DFT results

| Crystal | Symmetry | System | Functional | Remark | Result | measured |
|---|---|---|---|---|---|---|
| ordered BeSe₀.₇₅S₀.₂₅ | #215 | biaxially strained by -3% in the (111) plane, cell otherwise fixed | GW (G0W0 from PBE) | - | calculated energy gap 3.41 eV | - |
| PtPd₂NiSi₄ | #6 | biaxial ε_∥ = +1%, (001) plane | LDA | - | volume per atom 13.8 A^3/atom | - |
| rocksalt lanthanum monophosphide | - | biaxial ε_∥ = -3%, (001) plane | PET-OMAD-S (machine-learned potential) | - | volume per atom 25.7 A^3/atom | unstrained LaP (Fm-3m): volume 27.34 Å³/atom (diffraction) |
| GeBiSbS4 | R3m | - | LDA | - | heat of formation -0.44 eV atom⁻¹ | - |
| Fe2Co2Ni | C2/m | at 5 GPa | SevenNet-0 (machine-learned potential) | - | volume per atom 10.5 A^3/atom | - |
| Rb₂Sn₂O₃ | #166 | at the lattice parameters of K₂Sn₂O₃ | SevenNet-0 (machine-learned potential) | - | lowest ω_opt(Γ) (< 0 if imaginary) 42.59 cm⁻¹ | - |
| ordered WSe₁.₅S₀.₅ | - | two-dimensional (2D) nanosheet, isotropic in-plane strain of -1% | GFN1-xTB (tight binding) | without LO-TO splitting | maximum zone-center phonon frequency (no LO-TO splitting) 409 cm⁻¹ | - |
| potassium iodide | - | two-dimensional (2D) nanosheet | r²SCAN | - | electron affinity 1.19 eV | - |